Compound	Symmetry	System	observed	Functional	Remark	Result
MgSc5Ni4	P4/mmm	(110) surface, 6.7 Å film	-	r²SCAN	-	work function φ 3.54 eV
NiBiSe (nickel bismuth selenide)	-	film, in (001) orientation,, thickness ≈ 9 Å, In substituted for the outermost Bi	-	PBEsol+DMFT	-	calculated VBM–CBM gap 0.00 eV
Sr2La2CoTe2O12	R-3	-	-	r²SCAN	doubtful: two programs disagree under PBEsol	net spin moment 0.16 μB/atom
GdCoSi₃ (gadolinium cobalt silicide)	I4mm	aluminum at the silicon position (Al(Si)) (5-fold site), 1 out of 15	-	HSE	-	density of states within about 0.4 eV of the Fermi energy 0.243 states/eV per atom; degree of spin polarisation around E_F 2.00 %; net magnetic moment of the simulation cell (spin only) 34.92 μB; largest atomic spin magnetic moment 7.074 μB
lead zirconate titanate 50/50 (Pb₂ZrTiO₆)	P4mm	-	-	PBE0	-	calculated largest energy gap near the Fermi level 3.739 eV; calculated ε(lowest unoccupied) − ε(highest occupied) 3.739 eV
FrCuAs (francium copper arsenide)	C2/m	(110) face, 11.9 Å thick layer	-	HSE	-	calculated VBM–CBM gap 0.36 eV
Sc-Zr-Ag compound Sc₄ZrAg	P4/mmm	(110) face, 9.0 Å thick layer	-	r²SCAN	-	work function φ 3.03 eV
BSiPN4	R3	neutral Si-on-P antisite, 49-atom cell, from the pure elements	-	r2SCAN+D4	-	defect formation enthalpy ΔH_f 0.59 eV
Mg₂Ga₂S₂Se₃	-	nanosheet	-	HISS	-	ionization potential 5.67 eV
Ag9Cu	Pmmm	(110) surface, 9.3 Å film	-	HSE	-	work function φ 4.25 eV
HfZrMn3Ge4	Fmm2	-	-	GGA-PBEsol	-	volume per atom 14.9 Å³ per atom
Co₆Al₅Ge (cobalt aluminum germanide)	Cmmm	-	-	PBEsol+DMFT	-	calculated VBM–CBM gap 0.00 eV
RbK₄F₅ (rubidium potassium fluoride)	C2/m	(100) face, 11.0 Å thick layer	-	HISS	doubtful: it includes the strain energy of another functional's geometry	surface energy 0.56 J/m2
Au-Ag compound Au₃Ag₈	-	film, in (100) orientation,, ~9 Å slab cut parallel to the {510} planes of the cubic parent structure	-	r²SCAN	-	density of states within about 0.2 eV of the Fermi energy 0.277 states/eV per atom
AuInTe₂ (gold indium telluride)	P2₁	-	-	PET-MAD-S 1.6+D3(BJ) (machine-learned potential)	-	volume per atom 28.9 Å³ per atom
SrAuSi (strontium gold silicide)	P3m1	neutral silicon-site vacancy (V(Si)), supercell size: 54 atoms	-	WC	-	density of states within about 0.4 eV of the Fermi energy 0.525 states/eV per atom
Au-In compound Au₃In	-	film, in (001) orientation,, thickness ≈ 10 Å, Al substituted for the outermost In	-	GGA-PBEsol	doubtful	density of states within about 0.2 eV of the Fermi energy 0.332 states/eV per atom
zirconium trisulphide (ZrS₃)	P2₁/m	-	optical gap 2.2 eV (ZrSe3 type, optical absorption)	DFT-LDA	-	calculated largest energy gap near the Fermi level 0.951 eV; calculated ε(lowest unoccupied) − ε(highest occupied) 0.951 eV
Hf-Au-Cu-Al compound Hf₃Au₂CuAl₃	P6̄2m	(101̄0) face, 17.5 Å thick layer	-	r²SCAN	-	density of states within about 0.2 eV of the Fermi energy 0.474 states/eV per atom
NaMg2AlS4	I-42m	-	-	r²SCAN	-	calculated VBM–CBM gap 4.03 eV
La-Ir-Al compound LaIr₂Al₃	Cmcm	-	-	GGA-PBEsol	-	density of states within about 0.4 eV of the Fermi energy 0.465 states/eV per atom
Pt-Cu-Al compound Pt₄CuAl₃	Fmmm	(100) face, 9.9 Å thick layer	-	r²SCAN	doubtful	density of states within about 0.2 eV of the Fermi energy 0.365 states/eV per atom
YScB₄ (yttrium scandium boride)	P6/mmm	neutral yttrium-on-scandium antisite (Y(Sc)), supercell size: 24 atoms	-	HSE12s	-	density of states within about 0.4 eV of the Fermi energy 0.243 states/eV per atom
Cd2Zn3SSe4	C2	(100) surface, 9.1 Å film	-	HISS	doubtful: it includes the strain energy of another functional's geometry	surface energy 0.77 J/m2
Ta₇NbC₄ (tantalum niobium carbide)	Pm	-	-	LAK	doubtful: it includes the strain energy of another functional's geometry	Nb₂C–Ta₂C mixing energy (Pnma endmembers as reference) 4.377 meV/atom
Cu₈SnGe (copper tin germanide)	P422	-	-	HSE	-	density of states within about 0.4 eV of the Fermi energy 0.209 states/eV per atom; highest Γ-point phonon frequency of the simulation cell 242.7 cm⁻¹
TbRh2Ge2	I4/mmm	-	volume 17.43 Å³/atom (diffraction)	GGA-PBEsol	-	volume per atom 17.1 Å³ per atom
Mg₄AsSe₂I	I4̄	-	-	r²SCAN	-	ΔH_f -1.16 eV/atom
cubic BaFeO₃	Pm3̄m	-	-	PBEsol+DMFT	-	max. long-lived d moment (PM state) 3.809 μB; largest instantaneous d-shell magnetic moment 3.965 μB
HfCoSi (hafnium cobalt silicide)	P4/nmm	-	-	DFT-LDA	-	density of states within about 0.2 eV of the Fermi energy 0.759 states/eV per atom
Hg₃ZnS₂Se₂	Pmm2	neutral zinc-site vacancy (V(Zn)), 32-atom supercell, referenced to the pure elements	-	r²SCAN	-	defect formation enthalpy ΔH_f 3.26 eV
Ag-Cu compound AgCu₂	Fd3̄m	gold at the silver position (Au(Ag)), 1 out of 8	-	HSE	-	density of states within about 0.4 eV of the Fermi energy 0.240 states/eV per atom